Calculated properties

Compound & Symmetry & Functional & Remark & Enthalpy of formation [eV per atom] & experiment \\
\hline
CdSnAsSb & I212121 & LDA & - & -0.02 & - \\
LaAlSn & P-6m2 & PBEsol & - & -0.63 & - \\
rhombohedral AlKSbH & R3m & PBEsol & - & -0.33 & - \\
SrGaAlTe4 & P4/nbm & PET-OMat-S (machine-learned potential) & - & -0.80 & - \\
trigonal RuLiF6 & P312 & HSE06 & - & -2.21 & - \\
tetragonal CdCs2Cl2Br2 & I4/mmm & LDA & - & -1.79 & - \\
hexagonal InPdTi & P63/mmc & SCAN+rVV10 & - & -0.56 & - \\
cubic silicon diselenide & Pa-3 & SCAN & doubtful: it includes the strain energy of another functional's geometry & 0.03 & SiSe2 (Ibam): formation enthalpy -180 kJ/mol (298 K, thermochemical tables) \\
La2Rh2Sb & Immm & r2SCAN+SOC & - & -0.98 & - \\
monoclinic AlGa2B2N5 & Cm & PBEsol & - & -0.81 & - \\
SrCuPtGa2 & I-4m2 & HSE06 & - & -0.59 & - \\
Al5Bi2AsSe3 & Pmm2 & PBEsol & - & -0.35 & - \\
Ag2HgSiS2Se2 & Fmm2 & PET-OMAD-S (machine-learned potential) & - & -0.29 & - \\
tetragonal Zn2Pd2La4BC & I4/mmm & PBEsol & - & -0.25 & - \\
rhombohedral HgCd2MgO4 & R3m & r2SCAN & - & -1.32 & - \\
hexagonal GaInSSe & P63mc & r2SCAN & doubtful: it includes the strain energy of another functional's geometry & -0.66 & - \\
monoclinic In2CdSiAs3P & Cm & mBEEF & doubtful: it includes the strain energy of another functional's geometry & -0.26 & - \\
trigonal In2La3Si & P-3m1 & r2SCAN+SOC & - & -0.61 & - \\
orthorhombic Pd2Ba2SiGe5 & Amm2 & PBEsol & - & -0.63 & - \\
hexagonal AgK3Te & P63/m & HSE06 & - & -0.61 & - \\
tetragonal Cs2AsF5 & I4mm & PBEsol & - & -2.51 & - \\
Re2FeSn3 & Cmmm & r2SCAN & doubtful & 0.27 & - \\
tetragonal Cu3CaGe & P4mm & PET-OMat-S (machine-learned potential) & - & -0.20 & - \\
Hf3TiIn & Imm2 & N12 & - & -0.07 & - \\
MgH2 & Fm-3m & PET-OMAD-S (machine-learned potential) & - & -0.13 & MgH2 (P42/mnm): formation enthalpy -76.15 kJ/mol (298 K) \\
monoclinic NbHfSi4C6 & Cm & PET-MAD-S 1.6 (machine-learned potential) & - & -0.12 & - \\
cubic Ru3Pt & Pm-3m & r2SCAN & - & 0.06 & - \\
trigonal Nb2FeBa3O9 & P-3m1 & r2SCAN & - & -2.98 & - \\
orthorhombic Sr3BaO8 & Immm & MACE-MPA-0+D3(BJ) (machine-learned potential) & - & -2.15 & - \\
LaMg4Ge3 & P4/mmm & r2SCAN & - & -0.49 & - \\
NbW3Ru2C3 & P3m1 & revTPSS & doubtful: it includes the strain energy of another functional's geometry & 0.07 & - \\
monoclinic Cd2ZnHgSSe3 & Cm & SevenNet-0 (machine-learned potential) & - & -0.54 & - \\